Computed values

Compound & Space group & System & Functional & Remark & Result & expt. \\
\hline
Ti2CuPb & P4/mmm & - & r2SCAN & - & D(E) averaged from about 0.2 eV below to about 0.2 eV above E$_{F}$ 0.943 states/eV per atom; Fermi velocity averaged over the Fermi surface 3.203 10⁵ m/s & - \\
cubic Nb$_{6}$NiPt & Pm$\bar{3}$, #200 & - & WC & doubtful: it includes the strain energy of another functional's geometry & heat of formation -0.24 eV atom⁻¹ & - \\
orthorhombic Ge$_{2}$Si$_{5}$C & Pmm2, #25 & - & PBEsol & - & softest optical mode frequency at q = 0 (negative if unstable) 90.23 cm-1 & - \\
orthorhombic Ta$_{6}$Te$_{3}$S & Amm2, #38 & - & vdW-DF3-opt2 & - & heat of formation -0.35 eV atom⁻¹ & - \\
monoclinic Ba$_{3}$LaO$_{4}$ & C2/m, #12 & - & vdW-DF2 & - & atomic volume 21.4 Å³ per atom & - \\
cubic KPd$_{2}$H & Fd$\bar{3}$m, #227 & - & PBEsol0 & - & theoretical minimum direct energy gap 2.100 eV & - \\
K3ScNb2O8 & P-3m1 & - & HSE06 & - & theoretical minimum direct energy gap 5.708 eV & - \\
InGa3Sb4 & Cm & - & PET-OMat-S (machine-learned potential) & - & compression modulus 41 GPa & - \\
trigonal AlB$_{2}$P$_{3}$ & P3m1, #156 & +0.75% uniaxial deformation along [0001] & LDA & - & atomic volume 14.0 Å³ per atom & - \\
rhombohedral Sn$_{2}$ZrSe$_{6}$ & R$\bar{3}$, #148 & - & LDA & - & atomic volume 24.7 Å³ per atom & - \\
tetragonal TiTaSi & P4/nmm, #129 & - & PET-OMat-S (machine-learned potential) & - & atomic volume 16.7 Å³ per atom & - \\
VRh3 & P63/mmc & - & MACE-MPA-0 (machine-learned potential) & - & atomic volume 13.8 Å³ per atom & VRh3 (Pm-3m): volume = 13.66 Å³/atom (diffraction) \\